Simulation summary

DD-r²SCANH gives tetragonal Si2C3 in I-4m2 (pressure: 5 GPa) a computed E_gap of 2.3 eV.

r²SCAN gives CdTe (biaxially strained by +2% in the (111) plane) a lattice constant a of 6.612 Å, a theoretical density of 5.520 g/cc, a mean nearest-neighbour distance of 2.846 Å, a shortest Te–X distance (X in the first shell) of 2.846 Å, a longest Te–neighbour distance in the first coordination sphere of 2.869 Å and an ε⊥ (normal to the (111) plane) of -1.598 %. In the lab, unstrained CdTe (F-43m) shows a density of 5.86 g/cm³ (300 K). In the lab, unstrained CdTe (zinc blende, F-43m) shows a = 6.482 Å.